Simulation summary

PBE0 run on Pb2SnZnSe4 in Pm finished: calculated E_gap = 2.3 eV
PET-OMAD-S (machine-learned potential) run on Cd3BeSeTe3 in Pmm2 finished: average volume per atom = 29 Å³/atom
PET-MAD-S 1.6+D3(BJ) (machine-learned potential) run on FrLiHgS2 in I-4m2 finished: G_Hill = 19.01 GPa, Young's modulus (Voigt–Reuss–Hill average) = 46.44 GPa, C11 = 59.34 GPa, C12 = 7.93 GPa, C13 = 15.49 GPa, C33 = 53.50 GPa
DFT-PBEsol run on CrSi2 (chromium disilicide) in Fddd, +3% (001) biaxial strain (remark: doubtful: the gap is so narrow that the bands may be crossed or inverted) finished: calculated E_gap = 0.1 eV [observed: unstrained CrSi2 (P6222): band gap = 0.34 eV (300 K, bulk sample)]
DFT-PBEsol run on Bi2O2Te (bismuth oxytelluride) in I4/mmm, +0.8% (110) biaxial strain finished: electronic density of states near the Fermi level (within about 0.2 eV) = 0.062 states/eV per atom, energy relative to the unstrained structure = 1.204 meV per atom, mean in-plane normal stress in the tension-positive convention = 1.177 GPa
DFT-PBEsol run on BeZn3Te4 in I-42m, (001) plane strained biaxially by +2%, remaining dimensions unchanged finished: lowest zone-center optical phonon frequency (negative if imaginary) = 62.08 cm⁻¹, average ε_∞ = 8.692, long-wavelength index of refraction (isotropic average) = 2.948, birefringence Δn (n_e − n_o) = -0.035
DFT-PBEsol run on Ga2GeS in I-42d finished: electron effective mass = 0.06 m_e
DFT-r2SCAN run on zinc blende cadmium(II) telluride in F-43m finished: average volume per atom = 35 Å³/atom [observed: volume = 34.01 Å³/atom (diffraction)]
r²SCAN+rVV10 run on ZnIn2Cl4 in C2/m finished: hole effective mass (harmonic mean over directions) = 1.126 m_e
DFT-PBEsol run on LiIBr2 in P6_3/mmc finished: electron effective mass = 0.33 m_e
HISS run on TaNi2Si2 in I4/mmm finished: lowest zone-center optical phonon frequency (negative if imaginary) = 141.3 cm⁻¹
DFT-r2SCAN run on HfSn2PtS8 in C2/m, -1.5% biaxial strain in the (100) plane finished: energy relative to the unstrained structure = 2.535 meV per atom, mean in-plane normal stress in the tension-positive convention = -1.237 GPa